Calculated properties

Task: estimate the r2SCAN result for WV6O12 (No. 148).
Answer: calculated bandgap 0.00 eV

Task: estimate the PET-OMAD-S (machine-learned potential) result for InAl3N4 (Amm2) (+1.5% biaxial strain in the (001) plane).
Answer: cell volume per atom 11.8 Å^3/atom

Q: What does PBEsol give for HgBeS2 (No. 8)?
A: The cell volume per atom is 18.9 Å^3/atom.

Q: What does HSEsol give for PtHfO4 (No. 109) (constrained to the GePtO4 lattice)?
A: The calculated bandgap is 3.40 eV.

Task: estimate the r2SCAN result for Ga2AlMo3Sb3 (No. 42).
Answer: d_max from Sb to its first coordination shell 2.910 angstrom

Task: estimate the PBEsol result for PtTiY (No. 129).
Answer: D(E) averaged from about 0.2 eV below to about 0.2 eV above EF 1.044 states/eV per atom, G_Hill 33.79 GPa, Young's modulus E in the Hill approximation 92.15 GPa, elastic stiffness c11 158.8 GPa, elastic stiffness c12 80.73 GPa and elastic stiffness c13 91.58 GPa

Q: What does PBEsol give for Rh2TaB4 (No. 71)?
A: The cell volume per atom is 9.4 Å^3/atom.

In the lab, Ni4W (alloy, Fm-3m) shows a Young's modulus of 253 GPa (film, nanoindentation).
Q: What does PBEsol give for Ni4W (No. 87)?
A: The D(E) averaged from about 0.4 eV below to about 0.4 eV above EF is 0.997 states/eV per atom, the G_Hill is 107.2 GPa, the Young's modulus E in the Hill approximation is 283.2 GPa, the elastic stiffness c11 is 372.6 GPa, the elastic stiffness c12 is 194.0 GPa and the elastic stiffness c13 is 224.0 GPa.

Task: estimate the r2SCAN result for Sn2CuSb (No. 160).
Answer: calculated bandgap 0.00 eV

Task: estimate the HSE06+D3(BJ) result for SnGe2S5Te (P1).
Answer: calculated bandgap 0.99 eV

Q: What does r2SCAN+rVV10 give for Co2LiP2 (No. 139)?
A: The D(E) averaged from about 0.2 eV below to about 0.2 eV above EF is 0.491 states/eV per atom.

Q: What does r2SCAN give for SrSWO6 (No. 143)?
A: The bulk modulus is 51 GPa.

Q: What does optB86b-vdW give for PdCoNb4Ti6 (No. 139) (remark: doubtful: it includes the strain energy of another functional's geometry)?
A: The E_f is -0.13 eV/atom.

Q: What does PBEsol give for NaKRbSb (No. 186)?
A: The electron band mass is 0.11 m₀.

Task: estimate the WC result for Au2Nb (No. 139).
Answer: min. optical phonon freq. at Γ (imag. as negative) 90.60 cm^-1

Task: estimate the PBEsol result for TiSiC2 (No. 115).
Answer: E_f -0.04 eV/atom